{"formula": "ferroelectric sodium nitrite", "case": "+1.6% [010] uniaxial strain", "experiment": "unstrained NaNO2 (Imm2): volume 13.00 Å³/atom (30 K, diffraction)", "xc": "PBE", "volume [Å^3/atom]": 14.1}
{"formula": "In3AlP2As2", "sg": "Pmm2", "xc": "r2SCAN", "volume [Å^3/atom]": 25.6}
{"formula": "YSc2Al2N5", "sg": "R-3m", "xc": "PET-MAD-S 1.6 (machine-learned potential)", "volume [Å^3/atom]": 10.7}
{"formula": "ScTaP2", "sg": "P63/mmc", "xc": "PBEsol", "volume [Å^3/atom]": 16.6}
{"formula": "BaSrRu2O6", "sg": "Amm2", "xc": "PBEsol", "volume [Å^3/atom]": 12.5}
{"formula": "Au", "sg": "Im-3m", "experiment": "Au (Fm-3m): volume 16.96 Å³/atom (diffraction)", "xc": "optB88-vdW", "volume [Å^3/atom]": 18.1}
{"formula": "t-tellurium", "experiment": "volume 34.00 Å³/atom (diffraction)", "xc": "PET-OMat-S+D3(BJ) (machine-learned potential)", "volume [Å^3/atom]": 32.7}
{"formula": "rock salt silver bromide", "sg": "Fm-3m", "experiment": "volume 24.04 Å³/atom (diffraction)", "xc": "PET-MAD-S 1.6 (machine-learned potential)", "volume [Å^3/atom]": 24.3}
{"formula": "tin", "sg": "P63/mmc", "experiment": "Sn (I41/amd): volume 27.06 Å³/atom (298 K, diffraction)", "xc": "LDA", "volume [Å^3/atom]": 32.9}
{"formula": "Hg3PO4Cl", "sg": "P213", "experiment": "volume 15.83 Å³/atom (diffraction)", "xc": "SevenNet-0+D3(BJ) (machine-learned potential)", "volume [Å^3/atom]": 16.4}
{"formula": "platinum silicide", "sg": "P4/nmm", "experiment": "PtSi (Pnma): volume 14.95 Å³/atom (diffraction)", "xc": "PBEsol", "volume [Å^3/atom]": 14.3}
{"formula": "AuAg2CuIn", "sg": "R3m", "case": "under an applied pressure of 2 GPa", "xc": "PET-MAD-S 1.6 (machine-learned potential)", "volume [Å^3/atom]": 17.2}
{"formula": "NaMgAs", "sg": "P4/nmm", "case": "at 1 GPa", "experiment": "NaMgAs (P4/nmm) at ambient pressure: volume 23.18 Å³/atom (diffraction)", "xc": "PET-OMAD-S (machine-learned potential)", "volume [Å^3/atom]": 22.2}
{"formula": "indium nitride", "sg": "P-6m2", "experiment": "InN (P63mc): volume 15.39 Å³/atom (diffraction)", "xc": "PBE", "volume [Å^3/atom]": 13.5}
{"formula": "PZT 50/50", "sg": "I4mm", "case": "+2.4% [001] uniaxial strain", "xc": "PET-MAD-S 1.6+D3(BJ) (machine-learned potential)", "volume [Å^3/atom]": 13.5}
{"formula": "AuCuO", "sg": "Cmme", "xc": "PBE", "volume [Å^3/atom]": 15.7}